Computed values

compound, space group, case, method, remark, result, experimental value
Hf₂ZrAl, Pmm2, "Ta dopant on a Hf site (TaHf) (next to 4 Al, 6 Hf and 2 Zr), substitution level 1/16", PW91, doubtful: it includes the strain energy of another functional's geometry, substitution energy 0.38 eV, -
O3-type NaCrS2, R-3m, -, PBEsol0, -, calculated largest gap near EF 3.028 eV; calculated energy gap between occupied and unoccupied states 3.028 eV; maximum local spin moment 2.889 μB, "ordered moment = 3 μB (O3-type layered, rhombohedral, for Cr, quoted experimental value)"
indium(III) antimonide-I, -, "(110) facet, 14.1 Å thick film", AM05, doubtful: it includes the strain energy of another functional's geometry, surface energy 0.37 J/m², -
D023 ZrAl3, I4/mmm, "Ga substituting for Al (site 2 of 3), 16.7% Ga", DFT (r2SCAN), -, unit-cell edge length a 3.988 Å; c 17.23 Å; average nearest-neighbor distance at the 12-coordinate dopant site 2.927 Å; relative change in volume per atom -0.426 %, -
Ge4SnC3, P3m1, "neutral C vacancy (site 3 of 3), 32-atom cell", DFT (PBE), -, average outward relaxation of the first-neighbor shell around the defect 0.159 Å; greatest distance moved by any host atom 0.159 Å, -
ZrTiRe₄, P6₃mc, -, DFT (r2SCAN), -, density 14.60 g/cm^3; average nearest-neighbor distance ⟨dNN⟩ 2.713 Å; unit-cell edge length a 5.219 Å; c 8.524 Å; average distance d_avg from Zr to the 16 nearest atoms 3.090 Å; average distance d_avg from Ti to the 16 nearest atoms 3.090 Å, -
CaAgAs, P6̄2m, -, DFT (PBE), -, calculated band gap Eg 0.00 eV, -
In₄GaSb₅, Imm2, "(100) facet, 6.8 Å thick film", WC, -, ionisation energy 4.52 eV, -
GaAlN₂, P3m1, "(112̄0) facet, 9.5 Å thick film", PET-OMAD-S (machine-learned potential), -, surface energy 2.08 J/m², -
GST124, R3̄m, "Si dopant on a Sb site (SiSb), substitution level 1/8", PET-MAD-S 1.6 (machine-learned potential), -, substitution energy 0.46 eV, -
HfCo2Si, P4/mmm, -, PET-OMat-S (machine-learned potential), -, minimum optical phonon frequency ω_min at the Γ point (imaginary modes negative) 120.4 1/cm, -
ZnAl2O4 spinel, Fd-3m, "neutral Zn vacancy, 28-atom cell", hybrid DFT (HSE06), -, calculated largest gap near EF 3.794 eV; calculated energy gap between occupied and unoccupied states 1.063 eV; net μ_spin per cell 2 μB; maximum local spin moment 0.422 μB, -
TiAu4, I4/m, "(110) surface, 13.7 Å film", DFT-LDA, doubtful: it includes the strain energy of another functional's geometry, surface energy 1.70 J/m², -
Ti₂HfCN₂, P3m1, "W dopant on a Hf site (WHf), substitution level 1/4", DFT (PBE), -, unit-cell edge length a 3.095 Å; c 7.535 Å; average nearest-neighbor distance at the 6-coordinate dopant site 2.207 Å; relative change in volume per atom -1.436 %, -
PtIn₂Zn, P4/mmm, -, PET-MAD-S 1.6 (machine-learned potential), -, average volume per atom 18.5 Å³ per atom, -
TiV₃Co₃PdSi₄, Pm, -, SevenNet-l3i5 (machine-learned potential), -, E_f -0.64 eV atom⁻¹, -